Computed values

compound & symmetry & case & measured & theory & remark & result \\
\hline
YPd5Al2 & I4/mmm & - & - & HSE & - & density of states within about 0.2 eV of the Fermi level 0.203 states/eV per atom \\
tetragonal MgNa2SiS4 & I-42m & - & - & PET-MAD-S 1.6+D3(BJ) (machine-learned potential) & - & energy of formation -1.37 eV/atom \\
hexagonal Ag3Ca3SbP2 & P-6 & - & - & GGA-PBEsol & - & bulk modulus 70 GPa \\
rhombohedral MgCd7SeTe7 & R3m & - & - & r²SCAN & - & volume 34.2 Å³/atom \\
tetragonal NbTiO4 & I-4m2 & - & - & SevenNet-l3i5 (machine-learned potential) & - & energy of formation -2.71 eV/atom \\
trigonal Zn4HgCdSe6 & P3m1 & - & - & r²SCAN & - & density 5.834 g/cm³; mean distance to the nearest neighbour 2.499 Å; lattice constant a 4.104 Å; lattice constant c 20.45 Å; mean distance from the Se site to its 4 nearest neighbours 2.531 Å \\
monoclinic PtHf3S2Se6 & P2/m & ε_[010] = -1%, uniaxial & - & PET-OMat-S+D3(BJ) (machine-learned potential) & - & energy relative to the unstrained cell 0.881 meV/atom; uniaxial stress, positive in tension -1.212 GPa \\
Ti2WSi3C6 & P3m1 & - & - & PET-OMat-S (machine-learned potential) & - & energy of formation -0.01 eV/atom \\
tetragonal Sn2ZnBeAs4 & I-42m & - & - & HLE17 & - & hole mass (harmonic mean over directions) 0.101 m_e; median energy of the optical transitions 3.443 eV \\
rhombohedral Zn17Y2 & R-3m & - & a = 8.971, c = 13.139 Å (single crystal, single-crystal diffraction) & GGA-PBEsol & - & density 7.399 g/cm³; mean distance to the nearest neighbour 2.581 Å; lattice constant a 8.818 Å; lattice constant c 12.89 Å; mean distance from the Y site to its 19 nearest neighbours 3.223 Å \\
rhombohedral In2Cu2Pd3 & R-3m & (0001) plane strained biaxially by +0.5% & - & r²SCAN & - & volume 15.9 Å³/atom \\
tetragonal SnCs2Cl2At2 & I4/mmm & - & - & HSE & - & calculated smallest direct gap 2.120 eV; hole mass (harmonic mean over directions) 0.342 m_e \\
rhombohedral SiAl2C & R-3m & - & - & GGA-PBEsol & - & elastic constant C13 44.84 GPa; elastic constant C33 348.2 GPa; elastic constant C44 8.48 GPa; Poisson's ratio (Hill average) 0.337 \\
Cs4WO5 & I4 & - & - & SevenNet-l3i5 (machine-learned potential) & without LO-TO splitting & top optical phonon 779 cm-1 \\
M-Nb2O5 & - & ε_[110] = -2%, uniaxial & - & HSE & - & mean transverse strain 0.407 % \\
trigonal Al4InFe7 & P-3m1 & - & - & MACE-MPA-0 (machine-learned potential) & - & elastic constant C44 60.78 GPa; Poisson's ratio (Hill average) 0.298; longitudinal speed of sound in a polycrystal 6.023 km/s; transverse speed of sound in a polycrystal 3.231 km/s; elastic Debye temperature 456.6 K \\